Computed values

With PET-OMAD-S (machine-learned potential), we obtain for the (100) face of monoclinic magnesium zinc oxide (Mg5ZnO6) in No. 12 (6.3 Å film) a surface formation energy of 1.0 J m⁻².
Calculations on the (010) surface of InAl3As4 in Cm (6.1 Å film) with DFT (r2SCAN) yield a CBM depth below vacuum of 4.4 eV.
Calculations on the (11-20) face of trigonal ordered Mg0.25Cd0.5Zn0.25O in No. 156 (5.1 Å film) with DFT-PBEsol yield an average nearest-neighbor distance of 1.993 Å, a vertical distance between the film's topmost and bottommost nuclei of 3.762 Å and a smallest interatomic separation of 1.871 Å.
Calculations on the H_i[0] defect in rhombohedral ordered Ta0.5Nb0.5C in No. 166 (28-atom cell, from the pure elements) with SevenNet-l3i5 (machine-learned potential) yield a defect formation enthalpy ΔHf of 1.9 eV.
Calculations on monoclinic TiSiN2O in No. 9 with DFT-PBEsol yield a maximum zone-centre vibrational frequency of the computational cell of 949.2 cm^-1.
With optB88-vdW, we obtain for a free-standing 2D crystal of ordered W0.5Mo0.5TeS a calculated band gap of 0.0 eV.
Calculations on the v_Cl[0] defect in a sheet of aluminum chloride (32-atom cell) with HSE06@PBE yield a valence band maximum below the vacuum level of 5.4 eV.
Calculations on the (100) face of orthorhombic titanium gallium antimonide (TiGaSb) in No. 43 (3.9 Å film) with DFT-PBEsol yield a vacuum work function of 4.5 eV.
With PBE0@PBE, we obtain for CuPt-ordered InAlP2 in R3m a calculated Eg (direct) of 3.040 eV. Measurements on In0.5Al0.5P (zincblende random alloy, F-43m) find a smallest direct gap of 2.6 eV (film, low-temperature optical absorption).
Calculations on tetragonal lithium strontium lead nitride (Li4SrPb3N4) in No. 121 with PET-OMat-S (machine-learned potential) yield a maximum zone-centre vibrational frequency of the computational cell of 674.9 cm^-1.
Calculations on the (11-20) face of trigonal intermetallic CoPdNi in No. 156 (5.2 Å film) with DFT-PBEsol yield a surface formation energy of 2.2 J m⁻².
With PBE+D3(BJ), we obtain for a free-standing 2D crystal of rhombohedral InSbTe3 in No. 160 (2 layers) (remark: doubtful) a density of electronic states g(E) within roughly 0.2 eV on either side of the Fermi level of 0.119 states/eV per atom.